1. C11b Cr2Al [I4/mmm]: GGA-PBE lattice constant a 2.954 Å, lattice constant c 8.646 Å, density 5.765 g/cm³, mean distance to the nearest neighbour 2.460 Å, shortest distance from Cr to its first shell of neighbours 2.376 Å, longest distance from Cr to its first shell of neighbours 2.376 Å [experiment: a = 3.01 Å (MoSi2 type), density 5.633 g/cm³ (X-ray)]
2. CuFe5Se6 [P-3m1]: GGA-PBE (remark: doubtful: it includes the strain energy of another functional's geometry) energy of formation 0.1 eV per atom
3. Zr3Ti2Si3 [P63/mcm]: GGA-PBE volume 18 Å³ per atom
4. Ti2PtAl5 [P2], cell parameters taken from Ti2NiAl5: r²SCAN density of states within about 0.2 eV of the Fermi level 0.512 states/eV per atom
5. AlB2N3 [Cmc21], at 16 GPa: GLLB-SC mean electron mass 0.87 electron masses
6. nickeline (NiAs) [P63/mmc], at 10 GPa: AM05 density of states within about 0.2 eV of the Fermi level 0.488 states/eV per atom, mean Fermi velocity 5.883 10⁵ m/s
7. zirconium titanate [P-4m2]: GGA-PBE (remark: doubtful: it includes the strain energy of another functional's geometry) energy of formation -3.1 eV per atom [experiment: ZrTiO4 (Pbcn): formation enthalpy -2024.1 kJ/mol, or -3.4964 eV/atom (298 K)]
8. orthorhombic OsB2 [Pmmn]: LDA density of states within about 0.2 eV of the Fermi level 0.204 states/eV per atom
9. orthorhombic nickel germanide [Pnma], biaxially strained by +0.8% in the (001) plane: GGA-PBE volume 14 Å³ per atom [experiment: unstrained NiGe (Pnma): volume 13.40 Å³/atom (diffraction)]
10. Nb3CrC2 [Cm]: GGA-PBE (remark: doubtful: it includes the strain energy of another functional's geometry) energy of formation -0.3 eV per atom
11. A15 trivanadium silicide [Pm-3n], biaxially strained by -1% in the (111) plane: GGA-PBE lattice constant a 4.699 Å, density 5.792 g/cm³, mean distance to the nearest neighbour 2.419 Å, shortest distance from V to its first shell of neighbours 2.350 Å, longest distance from V to its first shell of neighbours 2.928 Å, strain normal to the (111) plane 1.188 % [experiment: unstrained V3Si (A15, Pm-3n): a = 4.723 Å (with 0.4% Fe, Mn); unstrained V3Si (Pm-3n): density 5.706 g/cm³ (X-ray)]
12. Ga2TeSe [P-3m1], [0001] axis strained uniaxially by -2.4%: PBE+D3(BJ) (remark: without LO-TO splitting) top optical phonon 296 cm⁻¹